DFT results

crystal & space group & case & functional & remark & result & observed \\
\hline
lead tungsten oxide & Cmcm & - & optB88-vdW & - & mean atomic volume 14.1 Å^3/atom & PbWO4 (I41/a): volume 14.81 Å³/atom (290 K, diffraction) \\
Cd3Mg3S2Se4 & P-3m1 & - & DFT-r2SCAN & - & orientationally averaged effective hole mass (harmonic average) 0.568 m0; arithmetic mean of the Voigt and Reuss shear moduli 40.86 GPa; polycrystalline Young's modulus (Hill) 103.0 GPa; elastic constant C11 126.7 GPa; elastic constant C12 43.71 GPa & - \\
NaLuPoTe & R-3m & - & DFT-PBEsol & - & mean atomic volume 30.9 Å^3/atom & - \\
RbKAu2Se2 & P-3m1 & - & PET-OMat-S+D3(BJ) (machine-learned potential) & - & ΔEf -0.64 eV/atom & - \\
CuCNSe & R3m & - & SCAN & doubtful: it includes the strain energy of another functional's geometry & ΔEf 0.23 eV/atom & - \\
Hf2Pt2ZnHg & C2/m & +1.6% equibiaxial strain in (001) & SevenNet-l3i5 (machine-learned potential) & - & strain energy 4.409 meV/atom; average of the two in-plane principal stresses (tension taken as positive) 2.452 GPa & - \\
Rb5KO2Te & P4/mmm & - & WC & - & calculated lowest direct band-gap energy E_dir 0.397 eV & - \\
alpha-scandium & - & - & PET-OMAD-S (machine-learned potential) & - & mean atomic volume 23.6 Å^3/atom & volume 24.81 Å³/atom (diffraction) \\